First-principles data

At the AM05 level, α-Ti (space group P63/mmc) (-0.5% uniaxial strain along [11-20]) shows a cell volume per atom of 17 A^3/atom. As measured, unstrained Ti (P63/mmc) has a volume of 17.66 Å³/atom (diffraction).

At the MACE-MPA-0 (machine-learned potential) level, Ba1 Ga4 (space group I4/mmm) shows a cell volume per atom of 23 A^3/atom. In the lab, it shows a volume of 22.48 Å³/atom (diffraction).

At the HSE06 hybrid DFT level, As1 Br2 F1 Sr3 (space group P4/mmm) shows a Debye characteristic temperature from elastic data of 246.6 K.

According to HSE06 hybrid DFT, Bi1 Cu1 La2 S5 (space group Ima2) has a cell volume per atom of 22 A^3/atom.

At the DFT-LDA level, Pb2SnS2Te (space group P-3m1) (at 2 GPa) shows a cell volume per atom of 26 A^3/atom.

According to Stillinger-Weber (force field), Hg1 Se2 Te1 Zn2 (space group Cm) (+2.25% [100]/[010] shear strain) has a strain energy Es of 1.050 meV atom⁻¹ and a shear stress of 0.573 GPa.

According to HSE06 hybrid DFT, Ba1 Mg1 O1 Sr2 (space group P4/mmm) has a minimum optical phonon frequency ω_min at the Γ point (imaginary modes negative) of -55.05 cm^-1.

At the PET-MAD-S 1.6 (machine-learned potential) level, Zr2Ag3 (space group P4/nmm) (-1% biaxial strain in the (100) plane) shows a minimum optical phonon frequency ω_min at the Γ point (imaginary modes negative) of 50.33 cm^-1.